Task: estimate the GGA-PBEsol result for monoclinic AgYTe2 in C2/m, No. 12 (remark: doubtful: it relaxed to a cell whose proportions differ from the given one's by over 8%).
Answer: static dielectric constant κ 28

Task: estimate the r²SCAN result for tetragonal NbLuS4 in I4_1/a, No. 88 (remark: doubtful).
Answer: static dielectric constant κ 24

Task: estimate the r²SCAN result for monoclinic La3KCs2Se6 in C2/m, No. 12.
Answer: static dielectric constant κ 13

Task: estimate the r²SCAN result for LiNbO3-type zinc metastannate in R3c, No. 161 (+1.5% [0001] uniaxial strain).
Answer: static dielectric constant κ 16

Q: What does GGA-PBEsol give for wurtzite ZnSe in P63mc (-0.5% uniaxial strain along [11-20]) (remark: doubtful)?
A: The static dielectric constant κ is 10.
In the lab, unstrained ZnSe (F-43m) shows a static permittivity of 8.8 (0 K, low-frequency capacitance).

Q: What does GGA-PBEsol give for MgGa2SeSTe2 in P1?
A: The static dielectric constant κ is 11.

Task: estimate the GGA-PBEsol result for tetragonal ScBaGeF in P4/nmm, No. 129 (under biaxial strain of +1% in the (110) plane) (remark: doubtful).
Answer: static dielectric constant κ 21

Task: estimate the GGA-PBEsol result for MgAl2TiO6 in R3.
Answer: static dielectric constant κ 15

Task: estimate the GGA-PBEsol result for Sr2PbSnO6 in P21/c.
Answer: static dielectric constant κ 20

Task: estimate the GGA-PBEsol result for triclinic Ge3Se4O2 in P1, No. 1.
Answer: static dielectric constant κ 14

Task: estimate the GGA-PBEsol result for tetragonal Be2SSe in I-42d, No. 122 (P = 4 GPa).
Answer: static dielectric constant κ 7

Q: What does GGA-PBEsol give for Ruddlesden-Popper ZrBa2O4 in I4/mmm, No. 139 (under biaxial strain of -1.5% in the (001) plane)?
A: The static dielectric constant κ is 35.